First-principles data

Within PBEsol, WSSe (P6̄m2) is found to have a calculated width of the largest electronic gap close to EF of 0.805 eV and a calculated HOMO-LUMO energy gap ΔEHL of 0.805 eV. When WSSe (P3m1) is measured, the optical gap is 1.84 eV (film, 1 layer, photoluminescence band centre).

Within PBE, a (112̄0) slab of CuGaTe₂ (copper gallium ditelluride) (R3̄m) (d_slab = 4.0 Å) is found to have a specific surface energy of 0.1 J/m2.

Within r²SCAN, the neutral F interstitial (Fᵢ) in wurtzite aluminum monophosphide (P-rich limit, 36-atom supercell) is found to have a defect formation enthalpy ΔHf of -2.0 eV.

A sheet of Ga₆Te₃SeS₂ was studied in PBEsol, where its average nearest-neighbor distance equals 2.478 Å, its thickness excluding van der Waals radii equals 4.926 Å, its cell length a equals 6.676 Å, its average distance d_avg from Se to the 3 nearest atoms equals 2.529 Å and its average distance d_avg from S to the 3 nearest atoms equals 2.411 Å.

A Si atom occupying an As lattice site (Si_As) in anduoite (ruthenium diarsenide) (1 out of 16) was studied in PBE (remark: doubtful: it includes the strain energy of another functional's geometry), where its substitutional energy equals 0.7 eV.

A (101̄0) slab of 2H-germanium carbide (H-terminated 14.1 Å slab) was studied in r²SCAN, where its calculated Eg equals 2.9 eV.

An Ag atom occupying a Pd lattice site (Ag_Pd) in Cs₂PdF₆ (Fm3̄m) (1 out of 4) was studied in PBEsol, where its calculated width of the largest electronic gap close to EF equals 1.239 eV and its calculated HOMO-LUMO energy gap ΔEHL equals 0.000 eV.

Within PBE, a La atom occupying a Lu lattice site (La_Lu) (13-fold site) in Lu₈Te (P6̄2m) (1 out of 24) is found to have a substitutional energy of 0.2 eV.

A sheet of ZnGeCl6 (C2) (2 layers) was studied in PBEsol+D3, where its calculated Eg equals 2.5 eV.

A neutral vacancy on the Ge sublattice (V_Ge) (site 2 of 6) in ordered Si₀.₅Ge₀.₅ (Cm) (Ge-rich limit, 36-atom supercell) was studied in MACE-MPA-0 (machine-learned potential), where its defect formation enthalpy ΔHf equals 2.6 eV.

Within PBE, the (0001) surface of CaMg2Sb2 (P-3m1) (22.4 Å film) is found to have an ionization potential of 3.6 eV.

Within PBE, La₂Zr₂O₇ (lanthanum zirconium oxide) (Fd3̄m) is found to have a cell length a of 10.86 Å, a density ρ of 5.939 g/cm^3, an average nearest-neighbor distance of 2.179 Å and an average distance d_avg from Zr to the 6 nearest atoms of 2.115 Å. As measured, it has a = 10.819 Å (powder XRD) and a density of 5940 kg/m³, or 5.94 g/cm³.